Calculated properties

| compound | space group | theory | cell volume per atom [Å3/atom] | expt. |
|---|---|---|---|---|
| delafossite CuInO$_{2}$ | R-3m | PBE | 14.3 | volume = 13.60 Å³/atom (diffraction) |